Computed values

Crystal; Symmetry; System; Theory; V/N [Å3/atom]; lab value
PbSnNb₂O₆; P4/mmm; -; LDA; 12.9; -
HgCd₂Te₃; P3m1; -; LAK; 37.6; -
VSnS₄; P3̄m1; -; PBE+D3(BJ); 19.6; -
BeLa2Sb2Te; P-6m2; at 6 GPa; rev-vdW-DF2; 33.2; -
ordered Ga₀.₂Al₀.₈P₀.₂As₀.₈; R3m; -1% biaxial strain in the (0001) plane; PBE; 22.6; -
LiOsCa2O6; Fm-3m; -; MACE-MPA-0 (machine-learned potential); 11.6; -
Mg₂SO; P4/mmm; -0.5% biaxial strain in the (001) plane; PBE; 14.0; -
Ga₅AlAs₆; R3; -; GFN1-xTB (tight binding); 23.6; -
Pd₃Fe; Pmmn; -; MACE-MPA-0 (machine-learned potential); 14.8; -
W₂Mo₅; C2/m; -; MACE-MPA-0 (machine-learned potential); 15.8; -
TiSiO₄; Cmmm; +0.8% biaxial strain in the (001) plane; rigid-ion Morse (force field); 9.5; -
Sc₂LuAlO₆; P6̄m2; -; PET-MAD-S 1.6 (machine-learned potential); 11.9; -
Sr₂HfSnO₆; P4/m; +1.6% uniaxial strain along [100]; SevenNet-0 (machine-learned potential); 14.0; -
CoAg₂Cu₅; P3m1; -0.75% uniaxial strain along [1-100]; PET-OMat-S (machine-learned potential); 13.3; -
AuSn₂Sb₂; P3̄m1; at 2 GPa; PET-MAD-S 1.6 (machine-learned potential); 24.7; -
BaSnP2O8; C2/m; +1.6% uniaxial strain along [001]; r2SCAN+D3(BJ)-ATM; 14.2; unstrained BaSnP2O8 (C2/m): volume = 14.13 Å³/atom (293 K, diffraction)
TaVO5; P21/m; -1% uniaxial strain along [100]; r²SCAN; 12.8; unstrained TaVO5 (Pnma): volume = 16.19 Å³/atom (diffraction)
Ba2TiPbO6; P4/mmm; at 15 GPa; PBE; 13.3; -
Ge₁₁Si; P3m1; -; GFN1-xTB (tight binding); 24.2; -
ordered InGa₀.₅Al₀.₅O₃; P6̄m2; +2% biaxial strain in the (0001) plane; PBEsol; 11.7; -
SrRu₂TiO₆; P4/mmm; -; CHGNet 0.3.0 (machine-learned potential); 11.8; -
Zn₂PH; P6̄m2; at 4 GPa; PET-MAD-S 1.6 (machine-learned potential); 15.3; -
HfV₃O₈; P2/m; -; PBE; 10.8; -
LaMn₄Ga₈; I4/mmm; -; PBEsol; 15.4; -